TiAgF6 [P-1, #2], V(Ag) (q = 0) center, periodic cell with 32 atoms
functional: SOGGA
computed largest gap near E_F: 2.781 eV
computed ε(lowest unoccupied) − ε(highest occupied): 0.000 eV

InGaAlAs3 [C2], Bi substituting for As (next to 1 Al, 1 Ga and 2 In), 1 in 18
functional: HSE06 hybrid DFT
computed largest gap near E_F: 1.047 eV
computed ε(lowest unoccupied) − ε(highest occupied): 1.047 eV

β-Mg2Si, Ca(Mg) center, substitution level 1/16
functional: HSE06@PBE
computed largest gap near E_F: 0.697 eV
computed ε(lowest unoccupied) − ε(highest occupied): 0.697 eV
measured: undoped Mg2Si (antifluorite, Fm-3m): band gap = 0.77 eV (0 K)

Li6PO5Cl [F-43m, #216], V(Li) (q = 0) center, periodic cell with 52 atoms
functional: evGW@r²SCAN
remark: doubtful
computed largest gap near E_F: 4.933 eV

ScZnCrO4 [Imma, #74], S(O) center (next to 2 Cr, 1 Sc and 1 Zn), substitution level 1/16
functional: HSE06 hybrid DFT
computed largest gap near E_F: 4.001 eV
computed ε(lowest unoccupied) − ε(highest occupied): 4.001 eV
net spin magnetic moment per cell: 0.000 Bohr magnetons
highest spin magnetic moment among all atomic sites: 2.564 Bohr magnetons

Ge2Sb4SeTe7 [Pm, #6]
functional: HSE06 hybrid DFT
computed largest gap near E_F: 0.237 eV
computed ε(lowest unoccupied) − ε(highest occupied): 0.237 eV

BaNiSe2O8 [R-3, #148], Br(O) center (3-fold site), substitution level 1/32
functional: DFT (PBEsol)
remark: doubtful: the cell isn't fully relaxed
computed largest gap near E_F: 0.488 eV
computed ε(lowest unoccupied) − ε(highest occupied): 0.309 eV

HgZn2Te3 [Cm]
functional: HSE06 hybrid DFT
computed largest gap near E_F: 1.384 eV
computed ε(lowest unoccupied) − ε(highest occupied): 1.384 eV

Sr3Sc2O6 [I4/mmm, #139]
functional: DFT (PBEsol)
computed largest gap near E_F: 2.595 eV
computed ε(lowest unoccupied) − ε(highest occupied): 2.595 eV

Na2BeS2 [C2/c], P substituting for S, 1 in 12
functional: HSEsol
computed largest gap near E_F: 2.404 eV
computed ε(lowest unoccupied) − ε(highest occupied): 1.472 eV
net spin magnetic moment per cell: 1 Bohr magnetons
highest spin magnetic moment among all atomic sites: 0.326 Bohr magnetons

Mo2SeTe3 [P2/m], As substituting for Se, 1 in 4
functional: HSE06 hybrid DFT
computed largest gap near E_F: 0.352 eV
computed ε(lowest unoccupied) − ε(highest occupied): 0.000 eV

Na2PdH4 [I4/mmm, #139]
functional: GW (G₀W₀@HSE06)
computed largest gap near E_F: 4.285 eV
computed ε(lowest unoccupied) − ε(highest occupied): 4.285 eV

Rb2SnAs2 [Ibam, #72]
functional: DD-RSH-CAM
computed largest gap near E_F: 1.846 eV
computed ε(lowest unoccupied) − ε(highest occupied): 1.846 eV

Ga7P3As2Sb2 [Cm], neutral F interstitial, 42-atom cell
functional: HSE06 hybrid DFT
computed largest gap near E_F: 0.292 eV
computed ε(lowest unoccupied) − ε(highest occupied): 0.000 eV

MgO2 [Pa-3], Zr substituting for Mg, 1 in 8
functional: revTPSS
computed largest gap near E_F: 2.284 eV
computed ε(lowest unoccupied) − ε(highest occupied): 2.284 eV
measured: MgO2 (Pa-3): optical gap = 4.41 eV (nanostructure, UV-Vis absorption)

LiBa4Ta3O12 [Im-3m, #229]
functional: HSE06 hybrid DFT
computed largest gap near E_F: 4.490 eV
computed ε(lowest unoccupied) − ε(highest occupied): 4.490 eV

chalcopyrite AgInS2, Rh(Ag) center, substitution level 1/8
functional: HSE06 hybrid DFT
computed largest gap near E_F: 0.883 eV
computed ε(lowest unoccupied) − ε(highest occupied): 0.000 eV
net spin magnetic moment per cell: 2 Bohr magnetons
highest spin magnetic moment among all atomic sites: 1.397 Bohr magnetons
measured: undoped AgInS2 (I-42d): band gap = 1.87 eV (300 K)

Ba3W2O9 [R-3c, #167], Se(W) center, substitution level 1/4
functional: RS-DDH
computed largest gap near E_F: 5.692 eV
computed ε(lowest unoccupied) − ε(highest occupied): 5.692 eV

CsAuNH3 [C2/c, #15], Hg(Au) center, substitution level 1/8
functional: r²SCAN50
remark: doubtful
computed largest gap near E_F: 0.450 eV
net spin magnetic moment per cell: 0.500 Bohr magnetons
highest spin magnetic moment among all atomic sites: 0.018 Bohr magnetons

Fr2PtH4 [I4/mmm, #139], V(Pt) (q = 0) center, periodic cell with 28 atoms
functional: DD-RSH-CAM
remark: doubtful
computed largest gap near E_F: 2.911 eV

CsFeMo2O8 [P-3, #147]
functional: HSE06 hybrid DFT
remark: not the ground state
computed largest gap near E_F: 3.765 eV
computed ε(lowest unoccupied) − ε(highest occupied): 3.765 eV
highest spin magnetic moment among all atomic sites: 4.208 Bohr magnetons

BiTaO4 [P-1], As substituting for Ta (site 2 of 2), 25% As
functional: r2SCAN meta-GGA
computed largest gap near E_F: 3.368 eV
computed ε(lowest unoccupied) − ε(highest occupied): 3.368 eV
measured: undoped BiTaO4 (P-1): band gap = 3.06 eV (powder, UV-vis diffuse reflectance)

CsNaSe [P4/nmm, #129]
functional: MS0
computed largest gap near E_F: 2.929 eV
computed ε(lowest unoccupied) − ε(highest occupied): 2.929 eV

Ga2Al3N2P3 [P1, #1]
functional: HISS
computed largest gap near E_F: 1.097 eV
computed ε(lowest unoccupied) − ε(highest occupied): 1.097 eV